Crystal & Space group & System & Theory & Remark & Result & observed \\
\hline
ScZrNi2 & Amm2 & - & DFT-r2SCAN & - & incompressibility 123 GPa & - \\
Rb2Hg3Te4 & #72 & - & r2SCAN+rVV10 & - & E_f -0.58 eV/atom & - \\
ZnAl2Se4 & #82 & - & DFT-PBE & - & volume per atom 24.9 Å3/atom & volume 23.58 Å³/atom (diffraction) \\
MnVO3(SO4) & P1 & element: Li & r2SCAN+U+rVV10 & - & average Li intercalation voltage 3.83 V; Li insertion capacity 104 mAh/g & - \\
Fe2SiO4F & C2/c & - & a study of an altermagnet's splitting in HSE06 (with r2SCAN+U's k-mesh correction) & from a coarse k-mesh & mean AM spin splitting at the HSE06 level 0.391 eV & - \\
Na2Mg2Si2O7 & #5 & - & DFT-r2SCAN & - & volume per atom 12.9 Å3/atom & - \\
Na8Sr3MgNi4F24 & P1 & element: Na & r2SCAN+U & - & mean Na–host binding energy 5.48 eV; average potential vs. Na metal for complete Na removal 5.48 V; Na-induced volumetric strain with respect to the empty framework 14.9 %; energy above competing phases after complete Na removal 70 meV per atom; gravimetric energy density as a cathode for Na-ion batteries 1012 Wh/kg & - \\
SrB2O3F2 & #19 & - & G0W0 from r2SCAN & - & calculated Eg,dir − Eg (G0W0, no excitonic effects) 0.53 eV & - \\
VPO4 & #82 & - & DFT-PBE & - & largest site-resolved magnetic moment 1.44 μ_B; magnetisation μ0M 0.22 T; energy of the lowest non-ferromagnetic order relative to the ferromagnetic state 7 meV per magnetic atom & VPO4 (Cmcm): ordered moment 0.8 μB (for V, at 2 K, by neutron diffraction, on a powder) \\
zinc-blende MgSe & F-43m & - & r2SCAN+rVV10 & - & volume per atom 26.0 Å3/atom & - \\
γ-Fe2SiO4 & #227 & element: Fe & r2SCAN, calibrated & - & isomeric shift of the ⁵⁷Fe Mössbauer line 1.07 mm/s & - \\
PdVTe & #119 & - & DFT-r2SCAN & - & E_f -0.16 eV/atom & - \\
Rb2CuSb & #63 & - & an optimally tuned hybrid (PBE-based, with a spin-orbit correction) & - & calculated smallest vertical gap minus fundamental gap at the optimally tuned hybrid level 0.05 eV & - \\
Ta4VN5 & P-6m2 & - & DFT-r2SCAN & - & calculated band-gap energy 0.00 eV & - \\
Fe2(TeO3)3 & P63/m & - & r2SCAN+U & - & magnetization M 0.00 μ_B/atom & - \\
CaRhSi & #129 & without spin polarization & DFT-r2SCAN & - & modulus of elasticity in shear 53 GPa; Young modulus 129 GPa & - \\
LuAsO4 & I41/a & - & DFT-HSE06 & - & calculated band-gap energy 5.93 eV & - \\
ZrSeS2 & #11 & gap: HSE06, wavelength: 589, thickness: 500 & an independent-particle absorption spectrum (r2SCAN+rVV10, shifted to HSE06's gap) & - & calculated optical absorption edge minus bandgap 0.50 eV; spread in the absorption edge across light polarizations 0.41 eV; α(589 nm) 8.20 per μm; maximum theoretical power conversion efficiency (PCE) of a solar absorber layer 500 nm thick 18.9 % & - \\
bunsenite (NiO) & - & - & DFT-HSE06 & - & calculated band-gap energy 4.51 eV & band gap 4.3 eV (rocksalt (cubic)) \\
CsBaCl3 & #62 & - & r2SCAN+rVV10 & - & ρ_calc 3.23 g cm⁻³; formation energy ΔEcp relative to the most competing phases 72 meV per atom; cohesive energy (E_coh) 4.07 eV/atom & - \\
Li3Ru6Zn2P6 & #139 & - & PBEsol, quasi-harmonic to first order & - & direction-averaged linear CTE at 300 K from PBEsol 9.4 ppm/K; linear thermal expansivity α averaged from 300 K to 1000 K using the PBEsol functional 10.5 ppm/K; thermodynamic Gruneisen parameter γth from PBEsol at T = 300 K 1.47; PBEsol thermal pressure coefficient at 300 K 3.70 MPa/K & - \\
Tl2VF5 & P4/mmm & - & r2SCAN+U & - & E_f -2.60 eV/atom & - \\
NiMn2VO6 & #146 & - & r2SCAN+rVV10 & - & volume per atom 9.7 Å3/atom & - \\
tetragonal zircon BiVO4 & - & - & r2SCAN with spin-orbit coupling & - & r²SCAN spin-splitting energy ΔE at the VBM 0.000 meV; r2SCAN-calculated Rashba SOC parameter α of the VB edge 0.00 eV Å; r²SCAN spin-splitting energy ΔE at the CBM 0.000 meV; Rashba coupling strength αR at the bottom of the conduction band in r2SCAN 0.00 eV Å; valence-band-edge valley splitting calculated with r²SCAN 0.000 meV & - \\
Mn2FeO4Br & #129 & - & DFT-PBE & - & calculated smallest valence-to-conduction band separation at the same k-point 0.34 eV & - \\
Li2Mg(CO3)2 & #12 & - & r2SCAN+rVV10 & - & E_f -2.10 eV/atom & - \\
Fe6ZnGe6 & #191 & - & DFT-r2SCAN & - & calculated band-gap energy 0.00 eV & - \\
Pb(OH)2 & #43 & - & DFT-PBE & - & E_f -1.02 eV/atom & Pb(OH)2 (phase not stated): formation enthalpy -515.9 kJ/mol (298 K, precipitated) \\
TiFeSi & #189 & - & DFT-r2SCAN & - & ρ_calc 5.54 g cm⁻³; formation energy ΔEcp relative to the most competing phases -31 meV per atom; cohesive energy (E_coh) 5.32 eV/atom; Fermi-level density of states 0.43 per eV per atom & TiFeSi (ordered Fe2P-type superstructure, orthorhombic, Ima2): density 5.51 g/cm³ (X-ray density) \\
Cs2HgZrF6 & #225 & - & DFT-r2SCAN & - & magnetization M 0.00 μ_B/atom & - \\
MnTiBr5 & P-1 & - & r2SCAN+U+rVV10 & - & E_f -1.35 eV/atom & - \\
CaAgSb & #62 & - & DFT-PBE & - & magnetization M 0.00 μ_B/atom & - \\